{"compound": "Hf3GeO8", "space_group": "P2/m", "system": "under 3 GPa pressure", "method": "WC", "average volume per atom [Å³/atom]": 11.6}
{"compound": "AuAlSeTe", "space_group": "P3m1", "system": "under 2 GPa pressure", "method": "MACE-MPA-0 (machine-learned potential)", "average volume per atom [Å³/atom]": 27.4}
{"compound": "Ti2TaVSi4", "space_group": "Pmm2", "method": "SevenNet-0 (machine-learned potential)", "remark": "doubtful: it relaxed to a cell whose proportions differ from the given one's by over 8%", "average volume per atom [Å³/atom]": 15.3}
{"compound": "Zn2SSe", "space_group": "P3m1", "system": "-1.5% strain applied along the [11-20] axis", "method": "Stillinger-Weber (force field)", "average volume per atom [Å³/atom]": 21.3}
{"compound": "Zn2GaSi", "space_group": "Fm-3m", "system": "under 4 GPa pressure", "method": "GGA-PBE", "average volume per atom [Å³/atom]": 15.9}
{"compound": "PdTe2", "space_group": "P-3m1", "system": "under 6 GPa pressure", "expt.": "PdTe2 (P-3m1) at ambient pressure: volume = 23.90 Å³/atom (113 K, diffraction)", "method": "GGA-PBE", "average volume per atom [Å³/atom]": 23.6}
{"compound": "8H-SiC", "system": "-1.6% strain applied along the [1-100] axis", "expt.": "unstrained SiC (8-layer polytype, P63mc): volume = 10.34 Å³/atom (diffraction)", "method": "PET-MAD-S 1.6+D3(BJ) (machine-learned potential)", "average volume per atom [Å³/atom]": 10.1}
{"compound": "CdZnS2", "space_group": "P-4m2", "method": "MACE-MPA-0 (machine-learned potential)", "average volume per atom [Å³/atom]": 23.0}
{"compound": "CaMgSi", "space_group": "Pnma", "system": "(001) in-plane biaxial strain of -2.25%", "expt.": "unstrained CaMgSi (Pnma): volume = 22.68 Å³/atom (100 K, diffraction)", "method": "PET-MAD-S 1.6 (machine-learned potential)", "average volume per atom [Å³/atom]": 22.1}
{"compound": "Ni4AlGe", "space_group": "Pmc2_1", "method": "GGA-PBE", "average volume per atom [Å³/atom]": 11.7}
{"compound": "cubic PbZrO3", "space_group": "Pm-3m", "system": "started as Pmmm", "expt.": "PbZrO3 (Pbam): volume = 14.27 Å³/atom (100 K, diffraction)", "method": "r2SCAN meta-GGA", "average volume per atom [Å³/atom]": 14.3}
{"compound": "InGa2Al3P6", "space_group": "Cm", "system": "-0.8% strain applied along the [001] axis", "method": "SevenNet-l3i5 (machine-learned potential)", "average volume per atom [Å³/atom]": 21.6}